First-principles data

Task: estimate the HSE06@PBE result for the (100) surface of tetragonal thallium gallium selenide in I4/mcm, #140 (11.7 Å film).
Answer: calculated E_g 1.04 eV
When bulk TlGaSe2 (monoclinic, C2/c) is measured, the band gap is 1.95 eV (indirect).

Q: What does WC give for the (100) surface of tetragonal ordered PbS₀.₅Se₀.₅ in P4/nmm, #129 (4.3 Å film)?
A: The calculated E_g is 1.57 eV.
When bulk PbS0.5Se0.5 (alloy, Fm-3m) is measured, the band gap is 0.33 eV (300 K).

Task: estimate the hybrid DFT (HSE06) result for rhombohedral HfLi₃Na₅O₆ in R3, #146.
Answer: calculated E_g 4.73 eV

Q: What does hybrid DFT (HSE06) give for a 2D form of Cr₂S₅Si₂Te (remark: not the ground state)?
A: The calculated E_g is 1.78 eV.

Q: What does DFT (PBE) give for the (100) surface of orthorhombic As₂Ga₅PSb₂ in Imm2, #44 (6.3 Å film)?
A: The calculated E_g is 0.34 eV.

Q: What does BLYP give for In2GaAlN4 in Cm?
A: The calculated E_g is 0.91 eV.

Q: What does HSE06@PBE give for CsKGe2I6 in R3m?
A: The calculated E_g is 1.47 eV.

Q: What does WC give for rhombohedral ordered In₁.₅Ga₀.₅O₃ in R3, #146?
A: The calculated E_g is 1.10 eV.

Q: What does HSE03 give for rhombohedral HfO₆SnZn₂ in R3, #146?
A: The calculated E_g is 4.23 eV.

Q: What does DFT (r2SCAN) give for hexagonal Cl₃FeRb in P6₃/mmc, #194 (remark: doubtful: the gap is so narrow that the bands may be crossed or inverted)?
A: The calculated E_g is 0.13 eV.

Task: estimate the DFT (PBE) result for the (100) surface of monoclinic Cu₂Pd₅ in C2/m, #12 (10.9 Å film).
Answer: calculated E_g 0.00 eV

Task: estimate the DFT (r2SCAN) result for a (11-20) film of NiCu (about 7 Å thick ({110} on the underlying cubic axes), with Pt for the outermost Cu).
Answer: calculated E_g 0.00 eV

Q: What does HSE06@PBE give for the (11-20) surface of Li2TaNbO6 in R-3 (10.4 Å film) (remark: doubtful: the cells may differ in a second way, such as a distortion that only some of them made, so their differences needn't come from the stated change)?
A: The calculated E_g is 5.14 eV.

Q: What does DFT (PBE) give for the (0001) surface of hcp Zn in P63/mmc (12.4 Å film)?
A: The calculated E_g is 0.00 eV.
Experiment gives bulk Zn (P63/mmc) a band gap of 0 eV (a metal, no gap).

Task: estimate the DFT (PBEsol) result for the (010) surface of monoclinic Na₆Sn₂Zn in C2/m, #12 (8.1 Å film).
Answer: calculated E_g 0.00 eV

Q: What does DFT (PBE) give for the (112̄0) surface of rhombohedral scandium orthoaluminate in R3c, #161 (10.1 Å film)?
A: The calculated E_g is 3.88 eV.

Q: What does GW (G₀W₀@PBE) give for cubic O₆SnSr₂Ti in Fm3̄m, #225?
A: The calculated E_g is 4.84 eV.

Q: What does DFT (PBEsol) give for the (001) surface of AlN in Fm-3m (4.0 Å film)?
A: The calculated E_g is 3.04 eV.
Experiment gives bulk AlN (adamantine, P63mc) a band gap of 6.2 eV (300 K).

Task: estimate the DFT (PBEsol) result for the (100) surface of TiO2(B) in C2/m (11.6 Å film) (remark: doubtful: the cell's symmetry or starting geometry may have kept it from a lower structure).
Answer: calculated E_g 1.77 eV
In the lab, TiO2 (TiO2 (B), C2/m) shows a band gap of 3.0 eV (n-type).

Task: estimate the DFT (PBE) result for the (010) surface of monoclinic ordered Zr₀.₅Ti₀.₅S₂ in P2₁/m, #11 (3.7 Å film).
Answer: calculated E_g 1.38 eV

Task: estimate the PBEsol+U result for orthorhombic HfO₈TiVZr in Cmm2, #35.
Answer: calculated E_g 1.63 eV

Q: What does HSE03 give for a sheet of GeSb2SeTe3 in R3m (2 layers) (remark: doubtful: the step to a band edge, which was taken from another method's bands, may not hold here)?
A: The calculated E_g is 0.00 eV.

Q: What does PBE0@PBE give for the (100) surface of B2AlN3 in I-4m2 (8.2 Å film)?
A: The calculated E_g is 3.65 eV.

Q: What does r2SCAN+D3(BJ) give for a 2D form of rhombohedral BiClInP in R3m, #160 (2 layers)?
A: The calculated E_g is 0.00 eV.